Calculated properties

[r2SCAN] TiIr in Cmmm: electronic density of states near the Fermi level (within about 0.4 eV) = 0.660 states/eV per atom
[HSE06] Al4NAsSb2 in R3m: electronic density of states near the Fermi level (within about 0.2 eV) = 0.073 states/eV per atom
[r2SCAN] Ti5Ru in No. 65: volume per atom = 16.2 Å³/atom
[PBEsol] SrZn3Si in I4mm: calculated E_g = 0.00 eV
[PBEsol] In2B3P3As2 in No. 160: volume per atom = 16.7 Å³/atom
[r2SCAN] PtSi3C3Sn in No. 6: calculated E_g = 0.00 eV
[PBEsol] In5P4As in No. 119 (remark: without LO-TO splitting): highest optical phonon frequency at Γ = 324 cm^-1
[rVV10] ZrMoSe3Te in P3m1, at 4 GPa: volume per atom = 22.7 Å³/atom
[WC] rutile-type ZrO2, +3% biaxial strain in the (001) plane, other dimensions held: calculated smallest valence-to-conduction band gap at the same k-point = 3.439 eV [measured: unstrained ZrO2 (monoclinic, P21/c): smallest direct gap = 5.3 eV (electron energy loss spectroscopy)]
[revPBE0] MgLu2GeO6 in No. 146, +1.2% biaxial strain in the (0001) plane: calculated smallest valence-to-conduction band gap at the same k-point = 6.631 eV
[LDA (VWN)] LaPtAuIn in R3m: calculated E_g = 0.00 eV
[PBEsol] La2TiNbGe2 in No. 115, +1% biaxial strain in the (001) plane: volume per atom = 22.6 Å³/atom
[r²SCAN+SOC] Nb2AsP in No. 26: enthalpy of formation = -0.84 eV per atom
[r2SCAN] HfRuNiZn in No. 47: enthalpy of formation = -0.46 eV per atom
[PBEsol] NaCaBi in F-43m (remark: doubtful): average ε_∞ = 8.100, Tr(κ_L)/3 at 300 K = 4.599 W m⁻¹ K⁻¹, average lattice thermal conductivity of the isotopically pure crystal at 300 K = 4.629 W m⁻¹ K⁻¹, isotropically averaged refractive index n(λ → ∞) = 2.846
[MACE-MPA-0 (machine-learned potential)] LaSc2NC2 in No. 164: volume per atom = 14.3 Å³/atom